hcp elemental cadmium, -2.25% strain applied along the [11-20] axis by r²SCAN → average volume per atom 22.5 Å3/atom; vs experimental value: unstrained Cd (P63/mmc): volume 21.59 Å³/atom (diffraction)
AcAgOSe (P4/nmm), biaxially strained by +1% in the (110) plane by r²SCAN → calculated band gap E_g 1.44 eV
BaGeZn (P6₃/mmc) by GGA-PBEsol (remark: doubtful) → phonon contribution to the basal-plane electrical resistivity at 300 K 55.37 micro-ohm cm, phonon-induced electrical resistivity in the c direction at 300 K 175.9 micro-ohm cm, electron-phonon coupling constant λ 0.257, average distance an electron travels between collisions at 300 K 7.588 nm
Cl₂Pb₂Te (P-3m1) by GLLB-SC → directionally averaged hole effective mass (harmonic mean) 0.755 m₀
AgSbSe (Pnma) by GGA-PBEsol → average volume per atom 28.5 Å3/atom
Mg₂S₃Se₃Zn₄ (P2/m) by EV93 (remark: doubtful: the gap is so narrow that the bands may be inverted) → CBM effective mass 0.25 m₀
SiWO5 (C2/c) by r²SCAN → formation energy from the elements -2.55 eV per atom
InSiS3 (P-31m) by SevenNet-l3i5+D3(BJ) (machine-learned potential) → formation energy from the elements -0.69 eV per atom
RuAg3 (P-6m2), on the lattice of RuRh3 by HISS → density of states within about 0.2 eV of the Fermi energy 0.326 states/eV per atom, spin polarisation near the Fermi level -22.56 %
AgBr₆Ca₂Li (R3), fixed LiCa₂AgCl₆ cell by PBEsol+D3(BJ) → calculated direct band gap 3.811 eV
Br₅ClRb₂V₂ (Amm2) by DFT-LDA (remark: not the ground state) → largest atomic spin magnetic moment 2.740 μB
SrLaPt2Sb2 (P-3m1) by GGA-PBEsol (remark: without LO-TO splitting) → ω_max(Γ) 191 1/cm